## YZnPS [No. 156], temperature: 300
Boltzmann equation in PET-MAD, on a structure that the potential relaxed and DFT didn't results
fractional contribution of the wave-like channel to κph at T = 300 K from the BTE using a machine-learning potential (MLP): 1 %
4ph share of the total scattering rate of heat-carrying phonons at 300 K (phonon BTE with an ML potential): 6 %
phonon mean free path at 50% cumulative lattice thermal conductivity at 300 K (BTE, machine-learning potential): 65.8 nm

## IrP [No. 14]
DFT (PBEsol) results
calculated Eg: 0.00 eV

## CaMgSn₂P₄ [No. 82]
DFT (r2SCAN) results
cell volume per atom: 26.9 Å3/atom

## H2SO4 [C2/c]
r²SCAN+D4 results
calculated Eg: 7.09 eV

## KPd2H4 [I4/mmm]
r²SCAN+rVV10, from the Fermi surface results
average unscreened plasma frequency: 4.48 eV

## calcite-type GaBO₃
DFT (r2SCAN) results
electronic part of the relative permittivity (εel): 3.46
frequency of the softest optical mode at the Brillouin-zone center: 223 cm^-1
highest phonon frequency at Γ with the non-analytical term correction: 1421 cm^-1
mean polar phonon frequency: 296 cm^-1

## Cs₂Mo₂O₇ [No. 14]
r²SCAN+rVV10 results
calculated Eg: 3.07 eV

## LiCo₂FeO₆ [No. 1]
r²SCAN+U results
magnetic moment: 0.00 Bohr magnetons per atom

## MgCuAs [P4/nmm]
hybrid DFT (HSE06) results
magnetic moment: 0.00 Bohr magnetons per atom

## Ac3CuGeO7 [P63]
DFT (r2SCAN) results
magnetic moment: 0.00 Bohr magnetons per atom

## MgSb2O6 [P42/mnm]
DFT (r2SCAN) results
calculated Eg: 2.12 eV
lab value: optical gap 4.05 eV (the middle of three measurements from 3.86 to 4.3 eV, at an unstated temperature)

## La₃CuSiSe₇ [No. 173]
r²SCAN+rVV10 results
calculated Eg: 1.76 eV

## RbPSe₂ [No. 44]
hybrid DFT (HSE06) results
formation energy per atom: -0.52 eV/atom

## PtCuBe₂ [No. 225]
DFT (PBE) results
cell volume per atom: 10.8 Å3/atom

## YMgGa [No. 129]
DFT (PBEsol) results
resistivity of a square wire of width 8 nm at 300 K: 62.2 μΩ·cm

## wurtzite-derived Zn₃WN₄, temperature: 300
DFT (r2SCAN) results
LTC in the direction of easiest heat flow at 300 K from the phonon Boltzmann equation at the r2SCAN level: 40.25 W m⁻¹ K⁻¹
average LTC at 300 K excluding isotope scattering, from r2SCAN Boltzmann transport calculations: 42.72 W m⁻¹ K⁻¹
4-phonon to total scattering rate ratio for heat-carrying modes (phonon BTE, r2SCAN, 300 K): 8 %
Λ at κ_cum/κL = 0.5 (r2SCAN phonon BTE, 300 K): 213.5 nm